Task: estimate the PBEsol result for CdZn3SO3 (Pm, monoclinic) (under biaxial strain of +1.5% in the (001) plane, other dimensions fixed).
Answer: lowest optical phonon at the zone centre (negative if imaginary) 45.00 cm⁻¹

Task: estimate the PET-OMat-S (machine-learned potential) result for Y2In3BN6 (Cm).
Answer: lowest optical phonon at the zone centre (negative if imaginary) -436.7 cm⁻¹

Task: estimate the PET-OMat-S (machine-learned potential) result for wurtzite Si0.5Ge0.5 (+1.6% (10-10) biaxial strain).
Answer: lowest optical phonon at the zone centre (negative if imaginary) 75.54 cm⁻¹

Task: estimate the PBE+D3(BJ) result for PbSrGe2O6 (P4/mmm, tetragonal).
Answer: lowest optical phonon at the zone centre (negative if imaginary) 56.50 cm⁻¹

Q: What does PBE give for NiCuAl2 (P4/mmm) (-4.5% biaxial strain in the (110) plane)?
A: The lowest optical phonon at the zone centre (negative if imaginary) is 137.3 cm⁻¹.

Q: What does PBEsol give for W2MoN3 (P-6m2, hexagonal) (under biaxial strain of +2% in the (0001) plane, other dimensions fixed)?
A: The lowest optical phonon at the zone centre (negative if imaginary) is 74.16 cm⁻¹.

Task: estimate the PBEsol result for ScZnInO4 (R3m, rhombohedral).
Answer: lowest optical phonon at the zone centre (negative if imaginary) 79.28 cm⁻¹, mean electronic relative permittivity 4.652 and long-wavelength refractive index (mean over directions) 2.157

Task: estimate the SevenNet-0 (machine-learned potential) result for Cd2SbBr (P3m1, trigonal).
Answer: lowest optical phonon at the zone centre (negative if imaginary) 31.07 cm⁻¹

Q: What does MACE-MPA-0 (machine-learned potential) give for ordered InP0.5As0.25Sb0.25 (P-4m2, tetragonal) (-1.5% (001) biaxial strain)?
A: The lowest optical phonon at the zone centre (negative if imaginary) is 44.04 cm⁻¹.

Q: What does PET-OMat-S (machine-learned potential) give for PtCuAl2 (P4mm, tetragonal)?
A: The lowest optical phonon at the zone centre (negative if imaginary) is 85.11 cm⁻¹.

Task: estimate the LDA result for RbBr (Pm-3m, cubic) (under +2.25% shear between [001] and [110]).
Answer: lowest optical phonon at the zone centre (negative if imaginary) 83.00 cm⁻¹, mean electronic relative permittivity 3.172 and long-wavelength refractive index (mean over directions) 1.781
When unstrained RbBr (Fm-3m) is measured, the electronic permittivity is 2.36 (low temperature) and the refractive index is 1.553 (powder, at 589 nm, grain immersion in white light).

Q: What does PET-OMAD-S (machine-learned potential) give for Ta3VO10 (Amm2)?
A: The lowest optical phonon at the zone centre (negative if imaginary) is -108.6 cm⁻¹.

Task: estimate the PBEsol result for AlN (uniaxial strain ∥ [0001]: -1%).
Answer: lowest optical phonon at the zone centre (negative if imaginary) 237.2 cm⁻¹, mean electronic relative permittivity 4.569, long-wavelength refractive index (mean over directions) 2.138 and birefringence (extraordinary less ordinary index) 0.051
In experiments on unstrained AlN (P63mc), the electronic permittivity is 4.6 and the refractive index is 2.11 (at 1550 nm, 300 K).

Q: What does MACE-MPA-0 (machine-learned potential) give for Sb2FeAlO6 (C2/m, monoclinic)?
A: The lowest optical phonon at the zone centre (negative if imaginary) is -269.2 cm⁻¹.

Q: What does PET-OMat-S (machine-learned potential) give for VNbC2 (P-6, hexagonal)?
A: The lowest optical phonon at the zone centre (negative if imaginary) is 155.2 cm⁻¹.

Task: estimate the PET-OMat-S+D3(BJ) (machine-learned potential) result for ZrSiC2 (P63mc, hexagonal).
Answer: lowest optical phonon at the zone centre (negative if imaginary) -25.16 cm⁻¹